Calculated properties

RPBE run on B1 HfN finished: single-crystal elastic constant C33 = 538 GPa, single-crystal elastic constant C44 = 110 GPa, single-crystal elastic constant C66 = 110 GPa; vs experiment: C44 150 GPa (rock salt)
DFT-LDA run on pyrite-type PtAs2 finished: single-crystal elastic constant C33 = 342 GPa, single-crystal elastic constant C44 = 77.7 GPa, single-crystal elastic constant C66 = 77.7 GPa
rVV10 run on eta-TiNi3 finished: single-crystal elastic constant C33 = 360 GPa, single-crystal elastic constant C44 = 83.0 GPa, single-crystal elastic constant C66 = 101 GPa
HSE06+D3 run on rhombohedral BiFeO3 (R3c) finished: single-crystal elastic constant C33 = 164 GPa, single-crystal elastic constant C44 = 42.3 GPa, single-crystal elastic constant C66 = 57.2 GPa; vs experiment: C44 40 GPa (by acoustic pump-probe spectroscopy, on a single crystal)